Ir1 Ti1 Zn2 (P21/m) was studied in r²SCAN, where its bare conduction-electron plasma energy E_p equals 3.89 eV, its minimum principal-axis bare plasma energy ħω_p,min equals 2.82 eV, its position of the lowest plasmon resonance equals 15.12 eV, its solar absorptance at zero transmittance equals 45 %, its visible transmittance T_vis at a film thickness of 10 nm equals 23 % and its width of the photon-energy range with hyperbolic dispersion equals 0.00 eV.
S3 Sc1 Y1 (Pnma) was studied in r²SCAN shifted to the HSE06 gap, where its static refractive index n(0) equals 2.73, its optical dielectric constant equals 7.48, its refractive index at 589 nm equals 3.01, its optical anisotropy Δn in the long-wavelength limit equals 0.067, its birefringence at a wavelength of 589 nm equals 0.087 and its E_onset (direct absorption, α = 1/μm) equals 2.29 eV.
Within r²SCAN, V2Ni5Ru (Pbam) is found to have a mean net atomic charge of V from Bader analysis of 1.16 e, a mean net atomic charge of Ni from Bader analysis of -0.35 e and a mean net atomic charge of Ru from Bader analysis of -0.60 e.
Within r²SCAN+rVV10, C9H10Br3NO (P-1) is found to have an elastic stiffness C45 of 0.7 GPa, an elastic stiffness C46 of 0.1 GPa and an elastic stiffness C56 of -2.0 GPa.
Within r²SCAN, Zn4InSn (F-43m) is found to have a ΔH_f of 0.15 eV per atom.
C7H11N3O2S (P-1) was studied in r²SCAN+rVV10, where its electric field gradient V_zz at S equals -24.0 ×10²¹ V/m², its EFG asymmetry parameter η at the S site equals 0.65, its absolute value of the nuclear quadrupole coupling constant of sulfur equals 40.3 MHz and its highest pure quadrupole resonance frequency of sulfur equals 21.5 MHz.
Within r²SCAN, Ac2 Fe2 Ge2 N1 (C2/m) is found to have a N(E_F) including spin-orbit coupling of 0.24 per eV per atom.
Ba2 N1 Zn1 (Pnma) was studied in r²SCAN+rVV10, where its perceptual lightness L* equals 61, its CIELAB a* equals 1, its b* equals 1 and its chroma in the CIE L*a*b* colour space equals 2.
Within r²SCAN, Cu1 Mn1 Rh2 (P4/mmm) is found to have a perceptual lightness L* of 83, a CIELAB a* of 0.00, a b* of -2 and a chroma in the CIE L*a*b* colour space of 2.
Ag2 Ga1 Y3 (P-3m1) was studied in r²SCAN, where its n(Ga 4p) per atom summed over filled states equals 2.7 and its occupied Ga 4p band centre relative to E_F equals -1.89 eV.
Within r²SCAN, Ca1 In1 Sn4 (Cmmm) is found to have an average Bader volume of Ca of 15.5 Å3, an average Bader volume of In of 28.9 Å3 and an average Bader volume of Sn of 29.9 Å3.
Within r²SCAN+rVV10, Hf1 O6 Sb2 Tl2 (C2/m) is found to have an electron effective mass along [010] of 0.19 mₑ, an electron effective mass at 6° from the a axis of 0.62 mₑ and an electron effective mass in a direction tilted 6 degrees from the perpendicular to the ab plane of 1.0 mₑ.
Within r²SCAN, Co5 Ga1 Mn4 (P4/mmm) is found to have an average Bader volume of Mn of 10.6 Å3, an average Bader volume of Co of 12.4 Å3 and an average Bader volume of Ga of 11.7 Å3.
Within r²SCAN+rVV10, Pa1 Rb2 S4 Sr1 (P2/m) is found to have a CBM effective mass of 4.30 mₑ.
Sc5CBi2Sb (P4/mmm) was studied in r²SCAN, where its shortest Sc–C bond length equals 2.21 Å, its shortest Sc–Sb bond length equals 2.91 Å and its shortest Sc–Bi bond length equals 3.02 Å.
Within r²SCAN, F1 Na1 Nb2 O6 Sr1 (I-4m2) is found to have a CBM effective mass of 0.57 mₑ.
C3 Ga1 V4 (P63/mmc) was studied in r²SCAN, where its average interband dielectric loss factor ε″ over the 800–2500 nm band equals 34.
Ca6Ag5Sn (Immm) was studied in r²SCAN, where its Ca 3d projected DOS at the Fermi level (states/eV per Ca atom) equals 0.51, its Ag 4d projected DOS at the Fermi level (states/eV per Ag atom) equals 0.028, its Sn 5s projected DOS at the Fermi level (states/eV per Sn atom) equals 0.016 and its Sn 5p projected DOS at the Fermi level (states/eV per Sn atom) equals 0.49.
Experiment gives Cu1 P1 S3 (P42/mnm) a band gap of 2.2 eV (298 K, UV-vis diffuse reflectance). Within HSE, Cu1 P1 S3 (C2/m) is found to have a computed min. direct gap of 2.12 eV and a computed energy gap including spin-orbit interaction of 1.69 eV.
Within r²SCAN, Al1 Au1 Zn1 (Fddd) is found to have a σ_abs/V for a small spherical nanoparticle in water at λ = 400–700 nm of 28 μm²/μm³ and a σ_abs/V for a small spherical nanoparticle in water at λ = 700–1350 nm of 1.5 μm²/μm³.
In1 La2 Ni3 Si4 (P-4m2) was studied in r²SCAN, where its density of electronic states at ε_F equals 0.36 per eV per atom.
Within r²SCAN+U, Cd1 F6 U1 (Fm-3m) is found to have a volume of 21.4 A^3/atom.
Al1 Ge1 Mg2 (P21/m) was studied in r²SCAN, where its n(Al 3p) per atom summed over filled states equals 2.6, its occupied Al 3p band centre relative to E_F equals -3.58 eV, its n(Ge 4s) per atom summed over filled states equals 1.6, its occupied Ge 4s band centre relative to E_F equals -8.76 eV, its n(Ge 4p) per atom summed over filled states equals 3.9 and its occupied Ge 4p band centre relative to E_F equals -3.09 eV.
Within r²SCAN+rVV10, Bi3 Cu1 Gd5 (P63/mcm) is found to have an absolute value of the nuclear quadrupole coupling constant of bismuth of 113 MHz and a highest pure quadrupole resonance frequency of bismuth of 18.5 MHz.
Cu1 S4 Sb2 (Fd-3m) was studied in r²SCAN, where its N(E_F) including spin-orbit coupling equals 0.31 per eV per atom.
Within r²SCAN+rVV10, Y3IrTe2 (Immm) is found to have a shear modulus μ of 32.9 GPa, a modulus of elasticity in tension of 85.4 GPa, a Poisson's ratio ν of 0.30, a ρ_calc of 7.20 g/cm^3, a bulk modulus of 69.7 GPa and an A^U of 0.88.
Within r²SCAN, Pt9 V1 Y2 (P4/mmm) is found to have a d ln M/d ln V of 2.45 and a bulk modulus of 203 GPa.
Bi1 S1 Sb1 Te2 (R3m) was studied in r²SCAN+rVV10, where its K/G equals 1.62, its longitudinal sound velocity v_L equals 2.92 km s⁻¹, its v_t equals 1.70 km s⁻¹, its mean sound speed equals 1.88 km s⁻¹, its T_Debye equals 179 K and its glass limit of κ_lat equals 0.36 W/m·K.
Cu1 Ni14 V1 (P4/mmm) was studied in r²SCAN + SOC, where its magnetocrystalline anisotropy K equals -0.15 MJ/m³, its MCA energy equals -0.012 meV per magnetic atom and its spin contribution to the magnetization equals 0.51 T.
Br5 Cs1 U1 (C2/c) was studied in r²SCAN+U, where its energy above the convex hull equals 39 meV atom⁻¹ and its ρ_calc equals 4.51 g/cm^3.
Within r²SCAN+rVV10, Cl1 I7 Sc3 (Cm) is found to have an average Bader volume of Sc of 11.7 Å3, an average Bader volume of I of 45.5 Å3 and an average Bader volume of Cl of 31.9 Å3.
Within HSE, TlCuPtCl6 (P312) is found to have a computed band-gap energy of 1.05 eV.